First-principles data

Experimentally, NaO2 (Pnnm) has a density of 2.25 g/cm³ (marcasite type (III), below -77 C). With PBE, we obtain for marcasite-type sodium superoxide a density of 2.18 g/cm³, an energy above competing phases of -38 meV/atom, a cohesive energy of 3.23 eV/atom and a states at Fermi level of 0.87 per eV per atom.
Calculations on PCl3 (P63) with r2SCAN+D4 yield a volume of 29.8 Å³/atom.
Experiment gives BaCu2S2 (Pnma) a volume of 19.67 Å³/atom (diffraction). With r2SCAN+rVV10, we obtain for BaCu2S2 (C2/m) a volume of 25.2 Å³/atom.
Calculations on MnFeBr4 (R-3m) with r2SCAN+U+rVV10 yield a largest atomic moment of 4.55 μB, a magnetisation of 0.07 T and a lead of parallel spins over the best other order of -1 meV per magnetic atom.
Calculations on Tl2HgBr4 (Fd-3m) with r2SCAN+rVV10 yield a bulk modulus of 23 GPa.
Measurements on B2O3 (P3121) find a volume of 9.05 Å³/atom (diffraction). With PBE, we obtain for boron oxide (C2) (non-spin-polarized) a volume of 28.6 Å³/atom.
With HSE06, we obtain for antimony trifluoride (Pnma) a calculated least direct gap of 5.85 eV.
Calculations on Ba2CoFeO6 (R-3m) with r2SCAN+U yield a largest atomic moment of 3.86 μB, a magnetisation of 0.46 T and a lead of parallel spins over the best other order of 8 meV per magnetic atom.
Calculations on LiCu3ZrS4 (P-43m) with PBE yield a calculated least direct gap of 1.79 eV.
With PBE, we obtain for cesium cyanide (R3m) a net magnetic moment of 0.00 μB/atom.
With r2SCAN+U, we obtain for Ni10O11 (C2/m) a net magnetic moment of 0.00 μB/atom.
Calculations on K2CuNiCl6 (P21/c) with HSE06+D3 yield a formation energy of -1.50 eV/atom.